Simulation summary

Within PBEsol, La2O2Se in P-3m1 is found to have a lattice constant a of 4.050 Å and a lattice constant c of 7.097 Å. In experiments on it, a = 4.07, c = 7.124 Å (diffraction).

Within r2SCAN, ordered Mg0.75Zn0.25O in Pm-3m is found to have a lattice constant a of 4.223 Å.

chalcopyrite As2GeZn in I-42d was studied in r2SCAN, where its lattice constant a equals 5.674 Å and its lattice constant c equals 11.21 Å. As measured, it has a = 5.672, c = 11.153 Å (chalcopyrite, 298 K).

Within r2SCAN, the S_P defect in CuPSr in P63/mmc (sublattice concentration 1/8) is found to have a lattice constant a of 4.085 Å, a lattice constant c of 8.613 Å, a mean distance from the doped site to its 3 nearest neighbours of 2.494 Å and a change in volume per atom of 0.097 %.